Simulation summary

Experiment gives AlPO4 (P3221) a volume of 12.88 Å³/atom (298 K, diffraction). Calculations on monoclinic aluminum phosphate (P21, no. 4) with r²SCAN+rVV10 yield an atomic volume of 14.6 Å^3/atom.
Calculations on Cd3O2S (Cc) with HSE06 yield a ΔE_f of -0.90 eV/atom.